Computed values

* rock-salt RbCl: r2SCAN average volume per atom 35.8 A^3/atom [experiment: volume 35.63 Å³/atom (diffraction)]
* Ba1 O3 Zr1 in I4/mcm: SevenNet-l3i5+D3(BJ) (machine-learned potential) average volume per atom 15.1 A^3/atom [experiment: Ba1 O3 Zr1 (Pm-3m): volume 14.73 Å³/atom (diffraction)]